Simulation summary

crystal, symmetry, case, method, remark, result, measured
CoHfGe(0 0 1), "Pnma, orthorhombic", film thickness 3.6 Å, HSE06, -, density of states N(E) averaged over approximately E_F ± 0.2 eV 0.439 states/eV per atom, -
Ni3IrSe8, "P-3m1, trigonal", "two-dimensional crystal, 3-layer", r²SCAN+D3(BJ), -, density of states N(E) averaged over approximately E_F ± 0.2 eV 0.297 states/eV per atom, -
ZnPd2V(1 1 0), "P4/mmm, tetragonal", film thickness 3.9 Å, PBEsol, -, density of states N(E) averaged over approximately E_F ± 0.2 eV 1.151 states/eV per atom, -
PtCo2, -, "thin film exposing the (110) face, approx. thickness: 7 Å, orientation: {100} (parent cubic basis), substitution: Fe for outermost Co", HSE06, "doubtful: the cells may be in different spin or electronic states, so their differences needn't come from the stated change", density of states N(E) averaged over approximately E_F ± 0.2 eV 0.332 states/eV per atom; DOS spin polarization near E_F -39.60 %; maximum spin magnetic moment on a single atom 3.419 Bohr magnetons, -
MoWTa(1 1 0), "I4mm, tetragonal", film thickness 13.5 Å, r²SCAN+SOC, -, density of states N(E) averaged over approximately E_F ± 0.2 eV 0.589 states/eV per atom, -
ZnNiY2, "P4/mmm, tetragonal", -, PBEsol, -, density of states N(E) averaged over approximately E_F ± 0.2 eV 0.606 states/eV per atom; mean Fermi velocity ⟨v_F⟩ 4.645 10⁵ m/s; isotropic shear modulus μ (Hill approximation) 36.06 GPa; isotropic Young's modulus in the Voigt–Reuss–Hill (VRH) scheme 93.90 GPa; elastic tensor component C11 130.8 GPa; elastic tensor component C12 55.66 GPa, -
MoNb6(1 0 0), "C2/m, monoclinic", film thickness 10.2 Å, LDA, -, density of states N(E) averaged over approximately E_F ± 0.2 eV 1.252 states/eV per atom, -
AgAuSc(1 0 0), "P4/nmm, tetragonal", film thickness 3.5 Å, r2SCAN, -, density of states N(E) averaged over approximately E_F ± 0.2 eV 0.841 states/eV per atom, -
TaTiC2(10-10), "P-3m1, trigonal", film thickness 6.3 Å, HSE06, -, density of states N(E) averaged over approximately E_F ± 0.2 eV 0.161 states/eV per atom, -
PdNbZr2(1 1 0), "P4/mmm, tetragonal", film thickness 7.1 Å, PBEsol, -, density of states N(E) averaged over approximately E_F ± 0.2 eV 1.609 states/eV per atom, -
Mg2Ir3Zn6, -, "(100) film, about 9 Å thick (on the ordered crystal's own axes), with In for the outermost Mg", BEEF-vdW, -, density of states N(E) averaged over approximately E_F ± 0.2 eV 0.491 states/eV per atom, -
Y3Ag8, -, "(001) film, about 11 Å thick ({210} on the underlying cubic axes), with Au for the outermost Ag", HSE12s, -, density of states N(E) averaged over approximately E_F ± 0.2 eV 0.492 states/eV per atom, -
Pd4RuSc5, "P4/mmm, tetragonal", -, r2SCAN, -, density of states N(E) averaged over approximately E_F ± 0.2 eV 0.483 states/eV per atom, -
Cu2RhTi, "I4/mmm, tetragonal", -, LDA (VWN), -, density of states N(E) averaged over approximately E_F ± 0.2 eV 0.419 states/eV per atom; mean Fermi velocity ⟨v_F⟩ 3.839 10⁵ m/s, -
Y5Sc4Rh4, I4/m, "(101) surface, 7.8 Å film", PBEsol, -, density of states N(E) averaged over approximately E_F ± 0.2 eV 1.038 states/eV per atom, -
MoAg2Br6, "R-3, rhombohedral", "two-dimensional crystal, 1 ML", LDA, -, density of states N(E) averaged over approximately E_F ± 0.2 eV 0.620 states/eV per atom; DOS spin polarization near E_F 99.43 %; maximum spin magnetic moment on a single atom 1.678 Bohr magnetons, -
AgCeAs2, "P4/nmm, tetragonal", -, PBEsol, -, density of states N(E) averaged over approximately E_F ± 0.2 eV 1.865 states/eV per atom; DOS spin polarization near E_F 57.26 %; maximum spin magnetic moment on a single atom 0.288 Bohr magnetons, "AgCeAs2 (orthorhombic HfCuSi2 derivative, Pbcm): ordered moment 1 μB (powder, for Ce, neutron diffraction)"
CrBaS2, "P4/nmm, tetragonal", -, r2SCAN, -, density of states N(E) averaged over approximately E_F ± 0.2 eV 0.123 states/eV per atom; DOS spin polarization near E_F 97.02 %; maximum spin magnetic moment on a single atom 3.626 Bohr magnetons, -
VHfS2Te2, "P2/m, monoclinic", "two-dimensional crystal, 2-layer", r2SCAN, -, density of states N(E) averaged over approximately E_F ± 0.2 eV 0.420 states/eV per atom; DOS spin polarization near E_F 65.25 %; maximum spin magnetic moment on a single atom 1.500 Bohr magnetons, -
Mg6MnGa2, -, "(10-10) film, about 14 Å thick (on the ordered crystal's own axes), with Al for the outermost Ga", PBEsol, -, density of states N(E) averaged over approximately E_F ± 0.2 eV 0.651 states/eV per atom; DOS spin polarization near E_F -38.58 %; maximum spin magnetic moment on a single atom 3.422 Bohr magnetons, -
Ni5Pt2Fe2, -, "thin film exposing the (100) face, approximately 12 Å thick, indexed in the ordered unit cell, with Co on the outermost Ni sites", HISS, -, density of states N(E) averaged over approximately E_F ± 0.2 eV 0.293 states/eV per atom; DOS spin polarization near E_F -25.64 %; maximum spin magnetic moment on a single atom 3.309 Bohr magnetons, -
MoHfSi4(1 1 0), "P4/mmm, tetragonal", film thickness 9.1 Å, WC, -, density of states N(E) averaged over approximately E_F ± 0.2 eV 0.537 states/eV per atom, -
Ag3CaSr2(11-20), "P-3m1, trigonal", film thickness 8.0 Å, SOGGA, -, density of states N(E) averaged over approximately E_F ± 0.2 eV 0.736 states/eV per atom, -
Zn4Cu2Y3, "C2/m, monoclinic", -, HSE12s, -, density of states N(E) averaged over approximately E_F ± 0.2 eV 0.690 states/eV per atom, -